C7H11NO4S (P-1): calculated and measured properties

Volume: calculated: r2SCAN+rVV10 8.81 Å³/atom | lab: 9.32 Å³/atom (296 K, diffraction)